Simulation summary

* MnRuAs in P-62m, -1.5% biaxial strain in the (0001) plane: PBEsol strain normal to the (0001) plane 1.664 %
* WTaS4, atomically thin sheet, in the unit cell of TaWSe4: PBE work function 6.07 eV
* SnCs4S4 in #215, uniaxially strained by +0.75% along [110]: PBE density 3.568 g/cm³, mean distance to the nearest neighbour 2.930 Å, shortest distance from S to its first shell of neighbours 2.438 Å, longest distance from S to its first shell of neighbours 2.439 Å, mean transverse strain -0.236 %
* CSi3 in #156: PBEsol volume 14.4 Å³/atom
* In4P3As in #115: r2SCAN (remark: without LO-TO splitting) top optical phonon 327 cm-1
* PdAuSn8 in C222: PET-OMAD-S (machine-learned potential) shear modulus (Hill average) 12.04 GPa, Young's modulus (Hill average) 33.88 GPa, Poisson's ratio (Hill average) 0.408, longitudinal speed of sound in a polycrystal 2.991 km/s, transverse speed of sound in a polycrystal 1.181 km/s, elastic Debye temperature 137.9 K
* B2NAs in #164: GFN1-xTB (tight binding) (remark: doubtful: it relaxed to a cell whose proportions differ from the given one's by over 8%) volume 10.6 Å³/atom
* ScCl3 in R-3: LDA hole mass (harmonic mean over directions) 1.031 m_e
* GaAlAsSb in P3m1, +1% uniaxial strain along [1-100]: SevenNet-0+D3(BJ) (machine-learned potential) energy relative to the unstrained cell 0.465 meV/atom, uniaxial stress, positive in tension 0.584 GPa
* Ga2PSb in #156: PBE density of states within about 0.2 eV of the Fermi level 0.057 states/eV per atom
* Te in #221: vdW-DF-cx volume 32.7 Å³/atom; vs experiment: Te (P3221): volume = 33.77 Å³/atom (diffraction)
* rock-salt ZrN, uniaxially strained by +3% along [111]: PBEsol lowest optical phonon at the zone centre (negative if imaginary) 483.7 cm⁻¹